Simulation summary

HSE predicts that Mg2Ge2SbAs2P (C2) has an E_f of -0.3 eV/atom.
GGA-PBEsol predicts that Sm2SbO2 (I4/mmm) has a magnetic moment per atom of 2.0 Bohr magnetons per atom.
As measured, undoped GaS (beta polytype, hexagonal, P63/mmc) has a band gap of 2.59 eV (77 K). mTASK predicts that I at the S position in GaS (Pnnm) (1 in 16) has a calculated maximum gap around the Fermi energy of 2.355 eV and a calculated ε(lowest unoccupied) − ε(highest occupied) of 0.000 eV.
SevenNet-0 (machine-learned potential) gives Ni2MnFe (C2) a Voigt–Reuss–Hill shear modulus of 50.03 GPa, a modulus of elasticity (Hill average) of 128.6 GPa, a Γ-point frequency of the computational cell's topmost phonon branch of 275.0 cm-1, a polycrystalline Poisson's ratio ν (Hill average) of 0.285, a longitudinal sound velocity v_l (polycrystalline) of 4.427 km/s and a polycrystalline transverse sound velocity of 2.426 km/s.
vdW-DF-cx gives a (10-10) slab of Mg3Sc3Pd2Au (about 12 Å thick (on the ordered crystal's own axes), with Ca for the outermost Mg) a calculated bandgap of 0.0 eV.
HSE gives Ti substituting for Ta in Ta2Nb2Ru (I4/mmm) (1 in 10) a substitution energy of -0.2 eV.
r²SCAN predicts that Nb substituting for Pt in PtN2 (Pa-3) (1 in 8) has a calculated maximum gap around the Fermi energy of 0.230 eV and a calculated ε(lowest unoccupied) − ε(highest occupied) of 0.230 eV.
MS-B86bl gives a neutral interstitial H atom in ZrNb2MoS8 (Imm2) (24-atom cell) (remark: doubtful: a missing or small moment may come from starting with too little spin, or none) a net μ_spin per cell of 0.180 Bohr magnetons and a highest spin magnetic moment among all atomic sites of 0.038 Bohr magnetons.
HSE predicts that the (11-20) surface of SnSi3CGe3 (R3m) (7.6 Å film) has a calculated bandgap of 0.3 eV.
MS0 predicts that TaTiNbMo5 (Fmm2) has a calculated bandgap of 0.0 eV.
HSE predicts that a (100) slab of Pb2SeTe (Pmn21) (9.1 Å film) has a CBM depth below vacuum of 3.6 eV.
r²SCAN gives Ca substituting for Mg in MgW2O6 (Pmn21) (1 in 4) a cell parameter a of 7.619 angstrom, a b lattice parameter of 5.284 angstrom, a unit-cell edge length c of 5.285 angstrom, an average bond length at the dopant site (6 nearest neighbors) of 2.436 angstrom and a change in cell volume per atom of 2.940 %.
HSEsol predicts that a (10-10) slab of Sr2PtIn6 (P-3m1) (5.7 Å film) has a work function Φ of 2.9 eV.
GGA-PBEsol predicts that a neutral missing Sb atom (next to 8 Cs and 3 Rb) in Cs4RbKSb2 (P-6m2) (32-atom cell, from the pure elements) has a formation energy of 2.3 eV.
HISS predicts that Co4V2Si3Ge (Amm2) (remark: doubtful: the cells may be in different spin or electronic states, so their differences needn't come from the stated change) has a near-Fermi-level density of states (DOS, window half-width ≈ 0.4 eV) of 0.243 states/eV per atom, a spin polarization around the Fermi energy of 19.56 % and a highest spin magnetic moment among all atomic sites of 2.522 Bohr magnetons.
PET-OMat-S (machine-learned potential) gives Nb8Ge (Fmmm) a Voigt–Reuss–Hill shear modulus of 35.88 GPa, a modulus of elasticity (Hill average) of 100.4 GPa, a polycrystalline Poisson's ratio ν (Hill average) of 0.399, a longitudinal sound velocity v_l (polycrystalline) of 5.058 km/s, a polycrystalline transverse sound velocity of 2.074 km/s and a Debye characteristic temperature from elastic data of 266.4 K.